Q: What does DFT (LDA) give for monoclinic ordered Sn₀.₂₅Ge₀.₂₅Si₀.₅O₂ (space group P2/m, #10)?
A: The calculated E_g^dir is 2.215 eV.

Q: What does MACE-MPA-0 (machine-learned potential) give for orthorhombic Nb₂IrCo₅ (space group Amm2, #38)?
A: The volume is 12.7 Å3/atom.

Task: estimate the PET-OMat-S (machine-learned potential) result for orthorhombic ZrNiH₂ (space group Cmmm, #65).
Answer: volume 8.9 Å3/atom

Q: What does DFT (LDA) give for monoclinic ordered Ge₀.₂₅Si₀.₇₅O₂ (space group C2, #5) (under biaxial strain of +2% in the (100) plane)?
A: The a is 6.947 Å, the lattice parameter b is 7.077 Å, the c lattice constant is 6.959 Å, the calculated density is 2.765 g/cm³, the mean nearest-neighbour distance is 1.623 Å and the smallest first-neighbour distance of silicon is 1.609 Å.

Q: What does DFT (LDA) give for trigonal HfMoN₂ (space group P3̄m1, #164) (under biaxial strain of +2% in the (0001) plane) (remark: doubtful)?
A: The energy relative to the unstrained structure is 14.96 meV per atom.

Task: estimate the PBE+D3(BJ) result for trigonal ordered In₀.₅Ga₀.₅S₀.₁₂₅Se₀.₈₇₅ (space group P3m1, #156) (at 8 gigapascals).
Answer: volume change -14.68 %

Q: What does mBJ give for RuPdGe2 (space group Pmn21) (+0.75% biaxial strain in the (100) plane)?
A: The calculated energy gap is 0.00 eV.

Task: estimate the DFT (r2SCAN) result for orthorhombic Sr₂PdO₃ (space group Immm, #71) (+2% strain applied along the [001] axis).
Answer: volume 15.3 Å3/atom
Experiment gives unstrained Sr2PdO3 (Immm) a volume of 15.05 Å³/atom (diffraction).

Q: What does DFT (PBE) give for a two-dimensional structure of S₃Br (remark: doubtful)?
A: The thickness between the outermost atoms is 5.863 Å, the a is 11.00 Å and the lattice parameter b is 13.76 Å.

Task: estimate the DFT (PBEsol) result for cubic ordered Ga₀.₇₅Al₀.₂₅N (space group P4̄3m, #215) (under biaxial strain of +0.8% in the (001) plane).
Answer: volume 11.2 Å3/atom

Q: What does PBE+D3(BJ) give for monoclinic MoReS₄ (space group Cm, #8) ((100)-plane biaxial strain: +1%, cell clamped out of plane)?
A: The electronic DOS in a window of about ±0.2 eV centered on the Fermi energy is 0.479 states/eV per atom, the energy relative to the unstrained structure is 2.094 meV per atom and the average in-plane stress (tensile positive) is 1.977 GPa.

Q: What does DFT (PBEsol) give for Ag3CuNi2Sn2 (space group Pm) (+2% biaxial strain in the (001) plane, other dimensions held)?
A: The mean nearest-neighbour distance is 2.655 Å, the smallest first-neighbour distance of nickel is 2.551 Å and the maximum distance from Ni to its first-shell neighbors is 3.059 Å.

Q: What does DFT (PBE) give for tetragonal AsGa₂Al₅N₈ (space group P4̄2m, #111) (remark: doubtful: the gap is so narrow that the bands may be crossed or inverted)?
A: The calculated energy gap is 0.13 eV.

Task: estimate the PW91 result for chalcopyrite magnesium silicon phosphide (space group I4̄2d, #122).
Answer: compression modulus 70 GPa

Task: estimate the rVV10 result for trigonal zirconium ditelluride (space group P3̄m1, #164) (using the IrTe₂ cell parameters).
Answer: DOS at E_F 0.360 states/eV per atom and ⟨v_F⟩ 3.554 10⁵ m/s

Task: estimate the DFT (PBEsol) result for tetragonal K₂NaBiF₆ (space group P4/mmm, #123).
Answer: a 4.492 Å, c lattice constant 9.274 Å, calculated density 3.763 g/cm³, mean nearest-neighbour distance 2.332 Å, smallest first-neighbour distance of sodium 2.246 Å and maximum distance from Na to its first-shell neighbors 2.426 Å

Task: estimate the LAK result for orthorhombic ordered In₀.₈Ga₀.₂P (space group Imm2, #44) (-3.6% [001] uniaxial strain, lateral dimensions fixed).
Answer: average electron effective mass 0.15 m0

Task: estimate the HSE06@PBE result for orthorhombic Pb₂BiTaO₆ (space group Amm2, #38) (under biaxial strain of +2.4% in the (001) plane).
Answer: calculated E_g^dir 3.038 eV

Task: estimate the PET-MAD-S 1.6 (machine-learned potential) result for tetragonal ordered InTe₀.₅Se₀.₅ (space group P4/mmm, #123).
Answer: elastic stiffness c11 64.04 GPa, elastic stiffness c12 36.71 GPa, elastic stiffness c13 24.51 GPa, elastic stiffness c33 59.62 GPa and elastic stiffness c44 -25.46 GPa

Task: estimate the DFT (PBE) result for monoclinic Sc₂ZrSiO₇ (space group Cm, #8).
Answer: calculated energy gap 4.39 eV

Q: What does DFT (PBE) give for Ca3Zn4As4 (space group Immm) (remark: doubtful: it includes the strain energy of another functional's geometry)?
A: The formation energy is -0.59 eV atom⁻¹.

Q: What does PBE+D3(BJ) give for tetragonal ordered AlAs₀.₅Sb₀.₅ (space group P4̄m2, #115)?
A: The formation energy is -0.21 eV atom⁻¹.

Task: estimate the DFT (PBE) result for orthorhombic Rb₂PbO₃ (space group Cmcm, #63) (remark: doubtful).
Answer: reciprocal of the direction-averaged inverse hole effective mass 2.390 m0

Q: What does DFT (PBEsol) give for hcp Ag (space group P63/mmc) (-1.5% biaxial strain in the (11-20) plane)?
A: The electronic DOS in a window of about ±0.2 eV centered on the Fermi energy is 0.284 states/eV per atom, the ⟨v_F⟩ is 12.89 10⁵ m/s, the energy relative to the unstrained structure is 4.198 meV per atom and the average in-plane stress (tensile positive) is -2.487 GPa.